Computed values

BST50 (Fm-3m, No. 225) / revPBE+D3 / atomic volume: 12.4 A^3/atom
bcc cesium / r2SCANh / atomic volume: 123.6 A^3/atom; vs experiment: volume = 111.66 Å³/atom (78 K, diffraction)
tetragonal BiOI (P4/nmm) / DFT (r2SCAN) / atomic volume: 25.7 A^3/atom; vs experiment: volume = 24.16 Å³/atom (diffraction)
hexagonal iron germanide (P6/mmm, No. 191) / DFT (PBE) / atomic volume: 14.4 A^3/atom; vs experiment: FeGe (P213): volume = 12.89 Å³/atom (diffraction)
In2BP3O12 (P63/m, No. 176) / revPBE+D3 / atomic volume: 12.7 A^3/atom; vs experiment: volume = 12.42 Å³/atom (293 K, diffraction)
tetragonal Fe2B (I4/mcm) / BLYP / atomic volume: 9.4 A^3/atom; vs experiment: volume = 9.24 Å³/atom (diffraction)
Nb3Se5Cl7 (P21/m, No. 11) / DFT (r2SCAN) / atomic volume: 26.9 A^3/atom; vs experiment: volume = 24.81 Å³/atom (diffraction)
NaBrO3 (P213) / BLYP / atomic volume: 16.4 A^3/atom; vs experiment: volume = 15.09 Å³/atom (diffraction)
pseudowollastonite-type strontium metasilicate / DFT (PBE) / atomic volume: 15.3 A^3/atom; vs experiment: volume = 14.92 Å³/atom (293 K, diffraction)
trigonal antimony triiodide / vdW-DF3-opt2 / atomic volume: 40.5 A^3/atom; vs experiment: volume = 42.20 Å³/atom (diffraction)
tetragonal barium molybdate / BEEF-vdW / atomic volume: 17.6 A^3/atom; vs experiment: volume = 16.67 Å³/atom (298 K, diffraction)
sulvanite copper niobium sulfide / optB86b-vdW / atomic volume: 20.3 A^3/atom; vs experiment: volume = 20.80 Å³/atom (294 K, diffraction)
monoclinic copper(II) oxide / revTPSS / atomic volume: 10.6 A^3/atom; vs experiment: volume = 10.13 Å³/atom (diffraction)
tetragonal lanthanum dicarbide / vdW-DF3-opt2 / atomic volume: 16.7 A^3/atom; vs experiment: volume = 16.95 Å³/atom (diffraction)
L21 GaTiCo2 / RPBE / atomic volume: 12.7 A^3/atom; vs experiment: volume = 12.47 Å³/atom (diffraction)
orthorhombic lanthanum scandate / r2SCAN0 / atomic volume: 13.2 A^3/atom; vs experiment: volume = 13.31 Å³/atom (diffraction)